{"compound": "W-Mo compound W4Mo3", "space_group": "I4/mmm", "system": "(110) face, 4.4 Å film", "method": "DFT (PBEsol)", "remark": "doubtful", "density of states within about 0.2 eV of the Fermi level [states/eV per atom]": 0.897}
{"compound": "hafnium titanium sulfide HfTiS4", "space_group": "P-3m1", "system": "neutral interstitial Hf, 24-atom cell", "method": "DFT (LDA)", "remark": "doubtful", "net spin moment of the cell [μB]": 0.002}
{"compound": "sodium lithium phosphide NaLi5P2", "space_group": "P3m1", "method": "rSCAN", "calculated band gap [eV]": 1.26}
{"compound": "C54 TiSi2", "space_group": "Fddd", "system": "W substituting for Ti, 1 in 12", "method": "WC", "remark": "doubtful: it includes the strain energy of another functional's geometry", "substitution energy [eV]": 0.60}
{"compound": "GeSiW", "space_group": "I4mm", "system": "neutral H interstitial, 27-atom cell, from the pure elements", "method": "DFT (PBE)", "remark": "doubtful: it includes the strain energy of another functional's geometry", "formation energy [eV]": 1.37}
{"compound": "LiScS2", "space_group": "R-3m", "system": "O substituting for S, 1 in 26", "method": "DFT (PBEsol)", "substitution energy [eV]": -2.00}
{"compound": "CoFe", "space_group": "Pm-3m", "system": "(110) surface, 9.9 Å film", "method": "DFT (PBEsol)", "density of states within about 0.2 eV of the Fermi level [states/eV per atom]": 0.664, "spin polarisation near the Fermi level [%]": -56.78, "largest spin moment on one atom [μB]": 2.819}
{"compound": "calcium nickel germanide CaNi2Ge2", "space_group": "I4/mmm", "system": "(100) face, 6.1 Å film", "method": "DFT (PBEsol)", "surface energy [J/m2]": 1.35}
{"compound": "Bi2Sb4Se9", "system": "sheet", "method": "HSE06+D3(BJ)", "remark": "doubtful: it includes the strain energy of another functional's geometry", "energy of mixing from Bi2Se3 and Sb2Se3 as such sheets [meV/atom]": -3.205}
{"compound": "cobalt magnesium zinc oxide CoMg3ZnO5", "space_group": "Imm2", "method": "DFT (PBE)", "remark": "doubtful", "density of states within about 0.4 eV of the Fermi level [states/eV per atom]": 0.302, "spin polarisation near the Fermi level [%]": -80.25}
{"compound": "GeSnTe2(11-20)", "space_group": "C2/m", "system": "8.6 Å film", "method": "DFT (LDA)", "electron affinity [eV]": 4.10}
{"compound": "hafnium titanium nitride Hf2Ti3N5", "space_group": "C2/m", "method": "DFT (PBEsol)", "lattice constant a [Å]": 10.16, "lattice constant b [Å]": 3.074, "lattice constant c [Å]": 7.523}
{"compound": "Cd4Hg4SeTe7", "space_group": "P3m1", "method": "DFT (PBE)", "remark": "doubtful: it includes the strain energy of another functional's geometry", "formation energy [eV/atom]": -0.29}
{"compound": "FePTe3", "space_group": "C2/m", "method": "PET-OMat-S (machine-learned potential)", "remark": "doubtful: it includes the strain energy of another functional's geometry", "formation energy [eV/atom]": 0.02}
{"compound": "SiO2", "space_group": "P-1", "system": "Bi substituting for Si (site 1 of 2), 1 in 12", "method": "DFT (PBE)", "net spin moment of the cell [μB]": 1, "largest spin moment on one atom [μB]": 0.217}
{"compound": "Ge2Sb4Se3Te5", "system": "neutral Te monovacancy (site 1 of 5) in a sheet, 28-atom cell, from the pure elements", "method": "SCAN", "remark": "doubtful: it includes the strain energy of another functional's geometry", "formation energy [eV]": 1.39}
{"compound": "Ga3AlSb4", "space_group": "R3m", "system": "Ti substituting for Ga (site 1 of 3), 1 in 12", "method": "DFT (r2SCAN)", "lattice constant a [Å]": 4.357, "lattice constant c [Å]": 42.72, "mean distance from the doped site to its 4 nearest neighbours [Å]": 2.707, "change in volume per atom [%]": 0.764}
{"compound": "hafnium palladium silicide HfPdSi", "space_group": "Pnma", "experiment": "a = 6.57, b = 3.874, c = 7.565 Å (diffraction, on the paper's own axes)", "method": "DFT (PBEsol)", "lattice constant a [Å]": 6.541, "lattice constant b [Å]": 3.850, "lattice constant c [Å]": 7.538}
{"compound": "CuTe2Br", "space_group": "P21/c", "system": "(010) surface, 7.2 Å film", "experiment": "bulk CuTe2Br (P21/c): optical gap = 1.2 eV (single crystal, 298 K, spectral reflectance)", "method": "DFT (PBE)", "calculated band gap [eV]": 0.20}
{"compound": "Zr2CN", "space_group": "P4/mmm", "system": "(110) surface, 6.9 Å film", "method": "DFT (r2SCAN)", "remark": "doubtful: it includes the strain energy of another functional's geometry", "surface energy [J/m2]": 1.60}
{"compound": "TiSe (titanium(II) selenide)", "space_group": "Pnma", "system": "(001) face, 6.3 Å film", "method": "DFT (r2SCAN)", "density of states within about 0.2 eV of the Fermi level [states/eV per atom]": 0.793}
{"compound": "Ba3O12Sn2SrZr2", "space_group": "I4mm", "method": "MACE-MPA-0 (machine-learned potential)", "highest zone-centre vibration of the computed cell [cm⁻¹]": 767.2}
{"compound": "GeSiTi(110)", "space_group": "F222", "system": "6.4 Å film", "method": "DFT (PBE)", "mean distance to the nearest neighbour [Å]": 2.477, "distance between the film's outermost nuclei [Å]": 6.023, "shortest distance between two atoms [Å]": 2.426}
{"compound": "GeSe2Sn", "space_group": "Pmc2_1", "system": "freestanding sheet, 2 layers", "method": "HSE06@PBE", "calculated band gap [eV]": 1.25}